Crystal, Space group, System, experiment, Method, Result
Pd3Sn, "Fm-3m, no. 225", -, Pd3Sn (Pm-3m): volume = 15.71 Å³/atom (diffraction), DFT (LDA), volume 15.4 Å³ per atom
IrCu15, "P-6m2, no. 187", -, -, DFT-r2SCAN, C33 291.0 GPa; C44 48.25 GPa; ν (Hill average) 0.361; longitudinal sound velocity vl (polycrystalline) 4.882 km/s; transverse wave speed cT in a polycrystalline solid 2.277 km/s; Debye temperature ΘD from the average sound velocity 336.2 K
ordered Ti0.25Zr0.75SSe, "P3m1, no. 156", "ε_[1-100] = +1%, uniaxial", -, HSE06+D3, volume 23.7 Å³ per atom
HfSnS4, "C2/m, no. 12", "+3% biaxial strain in (100), no Poisson relaxation", -, HSE06+D3, computed Eg 0.99 eV